compound  space group  system  theory  remark  V/N [Å³/atom]  measured
Sn4C3Ge  No. 156  -  rev-vdW-DF2  -  19.0  -
GaAlO3  No. 146  under biaxial strain of +2% in the (0001) plane  DFT (PBEsol)  -  9.9  -
ordered TiGe0.25Si1.75  No. 5  [010] axis strained uniaxially by -3.6%  PET-MAD-S 1.6 (machine-learned potential)  -  13.7  -
Sc2PbSnO6  No. 31  -  MACE-MPA-0 (machine-learned potential)  -  13.0  -
PdMn  P4/mmm  -  DFT (PBEsol)  doubtful: the run may have ended in a false, metastable or unconverged electronic or spin state  13.9  volume 14.84 Å³/atom (diffraction)
AlB2N2P  No. 8  under biaxial strain of +0.5% in the (001) plane  PBE+D3(BJ)  -  11.3  -
PdPt3Ge4  No. 6  under biaxial strain of +2.25% in the (010) plane  PET-OMAD-S (machine-learned potential)  -  16.3  -
ScZrGa2  Pmmm  -1% biaxial strain in the (001) plane  DFT (PBEsol)  -  17.9  -